compound  symmetry  case  functional  remark  result  lab value
cubic lead germanide PbGe(110) slab  No. 216  18.2 Å thick  PET-OMAD-S (machine-learned potential)  -  E_surf 0.59 J/m2  -
C40 niobium disilicide(0001) slab  -  6.6 Å thick  DFT (PBEsol)  -  vacuum work function 4.14 eV  NbSi2 (P6222): work function 4.18 eV (298 K)
tetragonal intermetallic Fe₂PtPd  No. 123  -  EAM (force field)  -  volume 13.1 Å³/atom  -
tetragonal ordered Cs₀.₅K₀.₅HF₂(100) slab  No. 97  5.9 Å thick  DFT (PBEsol)  doubtful: the cells may differ in a second way, such as a distortion that only some of them made, so their differences needn't come from the stated change  ionization potential (IP) 7.76 eV  -
gallium(III) nitride(101̄0) slab  -  11.0 Å thick  vdW-DF-cx  -  E_surf 1.93 J/m2  -
rhombohedral ordered ScIn₀.₅Ga₀.₅O₃  No. 146  neutral scandium self-interstitial, 40 atoms per supercell  DFT (PBE)  -  largest displacement magnitude among host-lattice atoms 0.629 Å  -
Cs2K2Ag2SbBi  Pm  -  DFT (PBE)  -  formation energy from the elements -0.36 eV per atom  -
trigonal lithium zinc silicide Li₂ZnSi₃(112̄0) slab  No. 156  4.1 Å thick  DFT (PBEsol)  doubtful: the gap is so narrow that the bands may be crossed or inverted  calculated minimum direct band gap 0.191 eV  -
rhombohedral lead cadmium telluride PbCdTe₂  No. 166  -  PET-OMat-S (machine-learned potential)  -  volume 32.0 Å³/atom  -
CuPt-ordered In2AsSb  R3m  (11-20) surface, 8.9 Å film  PET-OMAD-S (machine-learned potential)  -  E_surf 0.43 J/m2  -
monoclinic ordered In₀.₁₂₅Ga₀.₆₂₅Al₀.₂₅As  No. 6  -  DFT (PBEsol)  -  formation energy from the elements -0.31 eV per atom  -
CrB-type BaPb(001) slab  -  14.4 Å thick  DFT (PBEsol)  -  E_surf 0.53 J/m2  -
tetragonal S2 Sc2 Se1(100) slab  No. 119  5.7 Å thick  DFT-LDA  -  CBM depth below vacuum 5.55 eV  -
trigonal ordered Si₀.₅Ge₀.₅(112̄0) slab  No. 164  hydrogen-terminated film, 9.9 Å thick  DFT-LDA  -  CBM depth below vacuum 3.71 eV  -
Mo2SSe3  Cm  sheet, 1 layer  DFT-LDA  doubtful  ionization potential (IP) 5.53 eV  -
Ti3Se4  P63/m  -  DFT (PBE)  -  cell parameter a 9.924 Å; cell length c 3.563 Å; crystal density 5.021 g cm⁻³; mean distance to the closest neighbouring atom 2.563 Å; shortest interatomic distance 2.555 Å  -
rhombohedral cadmium(II) chloride  No. 166  2D form, 3-layer  revPBE+D3(BJ)  -  CBM depth below vacuum 4.05 eV  -
keatite (silicon dioxide)  No. 96  (001) face, 9.1 Å thick  DFT (PBEsol)  -  ionization potential (IP) 7.92 eV  SiO2 (amorphous): ionisation energy 9.4 eV
tetragonal sodium lanthanum titanate(100) slab  No. 121  5.5 Å thick  PBEsol+U  -  ionization potential (IP) 5.36 eV  -
hafnium titanium tin sulfide Hf₂TiSnS₈  -  2D form  DFT (PBE)  -  electron band mass 0.37 m_e  -
wurtzite cadmium telluride(101̄0) slab  No. 186  4.0 Å thick  r2SCAN meta-GGA  -  CBM depth below vacuum 3.40 eV  CdTe (zinc blende, F-43m): electron affinity 4.28 eV (300 K)
Si3C2Ge  C2  (100) surface, 10.2 Å film  DFT (PBE)  -  mean distance to the closest neighbouring atom 1.974 Å; film thickness (nucleus to nucleus) 9.779 Å; shortest interatomic distance 1.828 Å  -
cubic titanium tin oxide TiSnO₄  No. 216  -  DFT (PBEsol)  -  cell parameter a 8.608 Å  -
orthorhombic Ge2 N2 O1  No. 36  -  DFT (PBEsol)  -  cell parameter a 9.375 Å; b lattice parameter 5.795 Å; cell length c 5.143 Å  a = 9.312, b = 5.755, c = 5.105 Å (diffraction, on the paper's own axes)
CrB-type calcium monosilicide  -  yttrium incorporated on the calcium sublattice, site fraction 1/16  DFT (PBEsol)  -  cell parameter a 4.455 Å; b lattice parameter 10.63 Å; cell length c 3.856 Å; mean dopant-site bond length (CN = 15) 3.407 Å; change in cell volume per atom -0.734 %  -
cubic ordered CsBr₀.₅Cl₀.₅  No. 225  -  DFT (PBE)  -  bulk modulus 13 GPa  -
tetragonal ordered Sc₀.₅Al₀.₅N(110) slab  No. 123  8.6 Å thick  PET-MAD-S 1.6+D3(BJ) (machine-learned potential)  -  E_surf 1.57 J/m2  -
monoclinic indium gallium aluminum nitride InGaAlN₃  No. 8  neutral nitrogen vacancy (next to 1 Al, 2 Ga and 1 In), 36-atom supercell, elemental reference states  PET-OMat-S (machine-learned potential)  -  defect formation energy 2.31 eV  -
Hf2NbTi3C6  C2/m  neutral Ti vacancy (site 2 of 2), 24-atom cell  DFT (PBEsol)  -  density of electronic states g(E) within roughly 0.4 eV on either side of the Fermi level 0.325 states/eV per atom  -
monoclinic ordered In₀.₄Ga₀.₂Al₀.₄P₀.₄As₀.₆  No. 6  -  r2SCAN meta-GGA  -  hole effective mass m_h* harmonically averaged over directions 0.230 m_e  -
tetragonal lithium hydroxide  No. 129  2D form, 3-layer  HSE06@PBE  -  CBM depth below vacuum 0.83 eV  -
B8 aluminum arsenide(112̄0) slab  -  9.4 Å thick  PBE+D3(BJ)  -  density of electronic states g(E) within roughly 0.4 eV on either side of the Fermi level 0.250 states/eV per atom  -